Computed values

Crystal, Symmetry, Case, Functional, Remark, Maximum zone-center phonon frequency (no LO-TO splitting) [cm⁻¹], observed
rhombohedral PtZn3SiS2, R-3m, -, PET-OMat-S (machine-learned potential), without LO-TO splitting, 286, -
LaAg, Pm-3m, -, DFT-LDA, without LO-TO splitting, 107, -
rhombohedral MgCo4O5, R3m, -, rigid-ion Morse (force field), without LO-TO splitting, 666, -
HfSSe, -, "2D form, uniaxial strain εxx = +1.6%, x ∥ shortest lattice vector", DFT-LDA, without LO-TO splitting, 311, -
α-Ta2C, P-3m1, -, DFT-LDA, without LO-TO splitting, 682, -
zinc-blende iron mononitride, -, -, DFT (PBEsol), without LO-TO splitting, 661, -
orthorhombic LiC, Immm, -, DFT (PBEsol), without LO-TO splitting, 1886, "highest zone-centre phonon 1872 cm⁻¹ (powder, Raman at room temperature)"
tetragonal CaFe2Se4, I41/amd, -, MACE-MPA-0 (machine-learned potential), doubtful: it relaxed to a cell whose proportions differ from the given one's by over 8%; without LO-TO splitting, 233, -
tetragonal CsRbClI, P4mm, -, MACE-MPA-0 (machine-learned potential), without LO-TO splitting, 94, -
zinc-blende InSb, F-43m, +1% biaxial strain in the (111) plane, PBE+D4, without LO-TO splitting, 175, "unstrained InSb (F-43m): highest zone-centre phonon 179.5 cm⁻¹ (300 K, THz-TDS and far-FTIR reflectivity)"
cubic CaGa2, Fd-3m, -, r2SCAN meta-GGA, without LO-TO splitting, 217, -
cubic Li2AgSbBr6, Fm-3m, -, SevenNet-l3i5 (machine-learned potential), without LO-TO splitting, 169, -
gamma-zirconium monohydride, -, -, DFT-LDA, without LO-TO splitting, 1374, -
trigonal B3NPAs, P3m1, -, SevenNet-l3i5 (machine-learned potential), without LO-TO splitting, 1119, -
tetragonal Hf2PtNiGe2, P-4m2, -, DFT (PBE), without LO-TO splitting, 231, -
ZrTiO4, I-4m2, -1% biaxial strain in the (001) plane, DFT (PBEsol), without LO-TO splitting, 677, "unstrained ZrTiO4 (zirconium titanate, Zr/Ti disordered, Pbcn): highest zone-centre phonon 790 cm⁻¹ (powder, Raman spectroscopy)"